CdTiO3 (Pnma) by DD-r2SCANH -> calculated direct band gap 3.966 eV; vs lab value: band gap 2.8 eV (powder, diffuse reflectance)
monoclinic PbMgSeTe (P2/m) by PET-OMat-S (machine-learned potential) (remark: without LO-TO splitting) -> highest phonon wavenumber at q = 0 (without LO–TO splitting) 236 cm⁻¹
orthorhombic MnFeCo2Ni intermetallic (Fmm2), biaxially strained by -1.2% in the (001) plane by PBEsol -> DOS within ~0.2 eV of E_F 1.475 states/eV per atom, spin polarization around the Fermi energy -16.80 %, largest local spin magnetic moment μ_spin 2.184 μ_B, strain-induced change in total energy 4.107 meV per atom, ⟨σ_∥⟩ (tension positive) -5.397 GPa
Ir4Zn3Sn (I4/mmm) by HSE06 -> ΔE_f -0.32 eV atom⁻¹
trigonal MoSSe (P3m1) by DD-r2SCANH -> calculated electronic band gap 0.95 eV; vs lab value: MoSSe (Janus 1H monolayer, P3m1): optical gap 1.75 eV (monolayer, 77 K, photoluminescence)
LiNbPt2 (P4/mmm) by r2SCAN -> DOS within ~0.2 eV of E_F 0.578 states/eV per atom
tetragonal niobium cobalt silicide (Nb5CoSi2) (P-4m2) by PET-OMat-S (machine-learned potential) (remark: without LO-TO splitting) -> highest phonon wavenumber at q = 0 (without LO–TO splitting) 304 cm⁻¹
C26H26S2 (P-1), at 3 GPa by r2SCAN+D3(BJ) -> unit cell dimension a 4.200 Å, unit-cell parameter b 8.938 Å, unit-cell parameter c 11.55 Å, density 1.595 g/cm3, nearest-neighbor distance averaged over all atoms 1.166 Å, smallest first-neighbour distance of carbon 1.078 Å; vs lab value: C26H26S2 (P-1): a = 4.584, b = 9.223, c = 12.488 Å (single crystal, 120 K, single-crystal X-ray diffraction, on the paper's own axes)
Ta4WMo3 (C2/m) by r2SCAN-L -> DOS within ~0.4 eV of E_F 0.810 states/eV per atom
cubic Cs2PF6 (Fm-3m) by AM05 (remark: doubtful: the average over energy may be far from the value at the Fermi level itself, and can even change the other way) -> DOS within ~0.2 eV of E_F 0.477 states/eV per atom
triclinic C20H10N2 (P-1), at a pressure of 1.5 GPa by LDA -> calculated direct band gap 0.749 eV
tetragonal Au5Cu3 intermetallic (I4mm), at a pressure of 4 GPa by r2SCAN -> DOS within ~0.2 eV of E_F 0.257 states/eV per atom